MgZnO2 in P-4m2, -1% biaxial strain in the (001) plane / HSE06@PBE / computed band gap: 3.6 eV [expt.: MgZnO2 (alloy, P63mc): band gap = 4.5 eV (film)]
monoclinic SiO2 in C2 / DFT-PBEsol / volume: 17 Å³ per atom [expt.: SiO2 (P3221): volume = 12.56 Å³/atom (diffraction)]
trigonal Ru4Ir3 in P3m1, under uniaxial strain of -1.5% in the [11-20] direction / CHGNet 0.3.0 (machine-learned potential) / volume: 14 Å³ per atom
hexagonal Na2Te in P6_3/mmc, P = 0.5 GPa / PBE0+D4 / computed band gap: 2.4 eV